YSiO (#166) by r²SCAN => mean atomic volume 17.2 A^3/atom
Li8Se3SO16 (#3) by GGA-PBEsol => lowest ω_opt(Γ) (< 0 if imaginary) 37.26 1/cm, strong optical absorption onset E_onset at 10 μm⁻¹ 4.689 eV, power reflection coefficient at 589 nm 8.089 %, RI at 589 nm 1.795, absorption index k at 589 nm 0.000, RI at 193 nm 1.982
HfZr2Pt4Bi4 (#121) by HSE => ρ 12.31 g/cc, average nearest-neighbor distance 2.736 Å, unit-cell parameter a 6.486 Å, cell parameter along the c axis 12.68 Å, average distance from the Bi site to the atoms in its nearest-neighbour shell 2.937 Å
HfTi4C4P (#139) by MACE-MPA-0 (machine-learned potential) => second-order elastic constant C44 103.7 GPa, Voigt-Reuss-Hill Poisson ratio ν_VRH 0.205, polycrystalline longitudinal sound velocity 7.779 km/s, S-wave velocity of the polycrystalline material 4.736 km/s, θ_D from elastic constants 682.9 K
Sr2TeSeV4O16 (#12), at a pressure of 1.5 GPa by r²SCAN => longest O–X distance (X = first-shell neighbor) 1.759 Å, dilatation ΔV/V -3.364 %
ordered Cd0.6Zn0.4Se0.6Te0.4 (#160) by mBEEF (remark: doubtful: it includes the strain energy of another functional's geometry) => heat of formation -0.32 eV per atom
RbSbSeTe (#160), constrained to the KSbSeTe lattice by GGA-PBEsol => calculated minimum vertical band gap 1.304 eV
Mo2CoPtAl8 (#146) by r²SCAN => unit-cell parameter a 4.881 Å, cell parameter along the c axis 25.48 Å, ρ 6.271 g/cc, average nearest-neighbor distance 2.591 Å, shortest bond length from Al to its first coordination sphere 2.506 Å, longest Al–X distance (X = first-shell neighbor) 2.911 Å
K2S3 (#36), [100] axis strained uniaxially by +0.8% by GGA-PBEsol => unit-cell parameter a 7.225 Å, unit cell dimension b 9.974 Å, cell parameter along the c axis 7.285 Å, ρ 2.206 g/cc, average nearest-neighbor distance 2.506 Å, shortest bond length from K to its first coordination sphere 3.080 Å; vs observed: K2S3 (Cmc21): a = 7.309, b = 9.914, c = 7.473 Å (diffraction, on the paper's own axes); unstrained K2S3 (Cmc21): density = 2.12 g/cm³ (directly measured, not X-ray density)
La2CuSn6 (Amm2) by GGA-PBEsol => density of electronic states g(E) within roughly 0.2 eV on either side of the Fermi level 0.257 states/eV per atom
Rh5Ni3 (#119) by HSEsol => density of electronic states g(E) within roughly 0.2 eV on either side of the Fermi level 0.613 states/eV per atom, spin polarization around the Fermi energy -14.59 %, largest local spin magnetic moment μ_spin 1.117 μB
Ca4ZnO5 (#79), (001) in-plane biaxial strain of +0.5% by MACE-MPA-0 (machine-learned potential) => mean atomic volume 13.5 A^3/atom
Ti7Mo6 (#166), constrained to the Ti7Cr6 lattice by r²SCAN => calculated bandgap 0.00 eV
ordered Li2BiAlSe1.5S2.5 (#1), constrained to the Li4Tl2Al2Se3S5 lattice by GGA-PBEsol => average nearest-neighbor distance 2.357 Å, average distance from the Bi site to its 4 nearest neighbors 2.717 Å
MgCoCu2B (P4/mmm) by RPA@r²SCAN => heat of formation 0.06 eV per atom
ZrMoSe2Te2 (#164), constrained to the HfZrSe2Te2 lattice by HSE => density of electronic states g(E) within roughly 0.4 eV on either side of the Fermi level 0.361 states/eV per atom